Computed values

According to DFT-r2SCAN, CsAlSeS (space group Ama2) (-0.5% uniaxial strain along [001]) has a calculated band gap of 3.53 eV.
At the DFT-PBEsol level, CaSb2O6 (space group C2/m) shows a density ρ of 4.985 g/cm^3, an average distance from each atom to its closest neighbor of 1.990 angstrom, a unit-cell parameter a of 10.09 angstrom, a lattice parameter b of 3.935 angstrom, a c of 7.309 angstrom and a conventional-cell β of 119.4 degrees.
According to DFT (LDA), Mn<sub>2</sub>CoGe (space group No. 216) (under biaxial strain of -1% in the (001) plane) has a net spin moment of 0.75 Bohr magnetons per atom. Experimentally, unstrained Mn2CoGe (F-43m) has a saturation moment per atom of 0.7475 μB (polycrystal, 5 K, SQUID).
According to DFT-PBEsol, Eu<sub>4</sub>SeTe<sub>3</sub> (space group No. 166) has a spin polarization around the Fermi energy of 95.26 % and a highest spin magnetic moment among all atomic sites of 6.842 μ_B.
According to RS-DDH, Ba<sub>2</sub>ScTaO<sub>6</sub> (space group No. 139) (cell parameters taken from Ba<sub>2</sub>YTaO<sub>6</sub>) has a calculated minimum direct energy gap of 5.011 eV. In experiments on unstrained Ba2ScTaO6 (Fm-3m), the band gap is 4.66 eV (powder, diffuse reflectance).
At the DFT-r2SCAN level, Li<sub>3</sub>SO<sub>4</sub>F (space group No. 215) shows a formation enthalpy of -2.19 eV per atom.
At the DFT-r2SCAN level, Mg3BN3 (space group P4/mmm) shows a lowest optical-branch frequency at the BZ center (negative for an imaginary mode) of 152.2 cm-1, a lattice thermal conductivity (κ<sub>xx</sub> + κ<sub>yy</sub> + κ<sub>zz</sub>)/3 at 300 K of 17.07 W/m·K, a κ<sub>ph</sub>(300 K) perpendicular to the c axis of 18.77 W/m·K, a lattice thermal conductivity parallel to c (300 K) of 13.66 W/m·K and an isotopically pure lattice thermal conductivity κ<sub>pure</sub> at 300 K, averaged over x, y and z of 17.60 W/m·K.
At the DFT-PBEsol level, AlGaP2 (space group P-4m2) (4 + 4 superlattice) (remark: doubtful) shows a lattice thermal conductivity parallel to c (300 K) of 26.85 W/m·K.
At the WC level, TaCoCuAl (space group No. 25) shows an average volume per atom of 13.5 Å³/atom.
According to PET-OMat-S (machine-learned potential), PbSn (space group No. 166) (uniaxial [1-100] strain of -1%) (remark: without LO-TO splitting) has a maximum zone-center phonon frequency (no LO-TO splitting) of 156 cm-1.
According to DFT-HSE06, HfIrAuIn (space group No. 216) has a lowest optical-branch frequency at the BZ center (negative for an imaginary mode) of 45.39 cm-1.
At the GW (G₀W₀@r²SCAN) level, In<sub>3</sub>AlAs<sub>4</sub> (space group No. 160) shows a calculated minimum direct energy gap of 0.875 eV.